MgOsO3 (magnesium osmium oxide) in R-3 / MACE-MPA-0 (machine-learned potential) / lowest optical phonon at the zone centre (negative if imaginary) -80.42 cm⁻¹
WMoSe4 (tungsten molybdenum selenide), 2D form, +1.5% in-plane uniaxial strain perpendicular to the shortest lattice vector / DFT-PBE / lowest optical phonon at the zone centre (negative if imaginary) 97.17 cm⁻¹
PbSb2O6 in P-31m, under 6 GPa pressure / DFT-PBE / lowest optical phonon at the zone centre (negative if imaginary) 91.03 cm⁻¹ / mean electronic relative permittivity 4.530 / long-wavelength refractive index (mean over directions) 2.128 [lab value: PbSb2O6 (P-31m) at ambient pressure: refractive index = 1.92 (at 589 nm, along c, immersion in Cargille liquids)]
rock-salt ScN in Fm-3m, +0.75% shear, axes [001] and [110] / PET-OMAD-S (machine-learned potential) / lowest optical phonon at the zone centre (negative if imaginary) 338.2 cm⁻¹